BiSb₃Se₆, nanosheet; DFT-PBEsol; electron affinity: 4.98 eV
Janus PtSSe, nanosheet, 1-layer-thick film; rev-vdW-DF2 (remark: doubtful); electron affinity: 4.72 eV
(110)-oriented zinc blende HgSe surface (space group F-43m, no. 216), film 8.7 angstroms in thickness; DFT-HSE06; electron affinity: 4.54 eV
(11-20)-oriented BaTaSbO₆ surface (space group P312, no. 149), film 8.1 angstroms in thickness; DFT-PBEsol; electron affinity: 4.89 eV
(11-20)-oriented In₂GaP₃ surface (space group P3m1, no. 156), film 6.1 angstroms in thickness; DFT-PBEsol; electron affinity: 4.77 eV
BiInI2Br4 (space group P1), sheet, 2 layers; rVV10; electron affinity: 4.75 eV
SnGeBi₂Sb₂Se₈, nanosheet; DFT-r2SCAN (remark: doubtful); electron affinity: 5.55 eV
(001)-oriented alpha-cristobalite SiO₂ surface, film 5.3 angstroms in thickness; DFT-HSE06; electron affinity: 4.31 eV; vs observed: SiO2 (amorphous): electron affinity = 0.9 eV (300 K, approximate)
GeSiO4 (space group P21/c), (010) surface, 6.6 Å film; DFT-PBEsol; electron affinity: 5.65 eV
SnGeSi (space group C2/m), (001) surface, 10.6 Å film, hydrogen-capped; DFT-HSE06; electron affinity: 3.48 eV
InTe (space group R3m, no. 160), nanosheet, number of layers: 2; DFT-PBE (remark: doubtful); electron affinity: 4.03 eV
(010)-oriented Li₂GaAlO₄ surface (space group C2/m, no. 12), film 5.7 angstroms in thickness; HSE06@PBE; electron affinity: 2.72 eV
BiSb (space group R3m), (11-20) surface, 13.3 Å film; DFT-PBE; electron affinity: 4.18 eV
HgZnSe2 (space group P3m1), (11-20) surface, 4.1 Å film; DFT-PBE; electron affinity: 3.46 eV
W2Se3S (space group Cm), sheet, 1 layer; vdW-DF; electron affinity: 3.79 eV
(10-10)-oriented wurtzite InP surface, film 14.4 angstroms in thickness; PBE+rVV10L; electron affinity: 4.18 eV; vs observed: InP (F-43m): electron affinity = 4.4 eV (approximate value)
(11-20)-oriented LuScNi₂Sb₂ surface (space group R3m, no. 160), film 4.3 angstroms in thickness; DFT-PBEsol; electron affinity: 3.42 eV
HfSSe (space group R3m), sheet, 4 layers; DFT-PBEsol (remark: doubtful); electron affinity: 6.29 eV
(010)-oriented SnGe₂Te₃ surface (space group Cm, no. 8), film 6.4 angstroms in thickness; DFT-PBEsol; electron affinity: 4.17 eV
alpha-SnSe, nanosheet, 1-layer-thick film; DFT-PBE; electron affinity: 3.55 eV; vs observed: SnSe (orthorhombic (GeS-type, Pnma)): electron affinity = 4.03 eV ((100) face, photoemission plus optical absorption)
CdCl₂ (space group R-3m, no. 166), nanosheet, number of layers: 2; PBEsol+D3(BJ); electron affinity: 4.27 eV
(11-20)-oriented InGaPAs surface (space group P3m1, no. 156), film 6.2 angstroms in thickness; DFT-PBE; electron affinity: 4.31 eV
In₄Se₂TeS, nanosheet; AM05 (remark: doubtful); electron affinity: 4.30 eV
(110)-oriented YSc₂N₃ surface (space group I4/mmm, no. 139), film 4.6 angstroms in thickness; AM05; electron affinity: 2.37 eV